K3BS3 (P21/c): calculated and measured properties

Volume
- calculated, hybrid DFT (HSE06): 27.49 Å³/atom
- calculated, DFT (r2SCAN): 26.42 Å³/atom
- calculated, r2SCAN+rVV10: 25.28 Å³/atom
- measured: 25.76 Å³/atom (diffraction)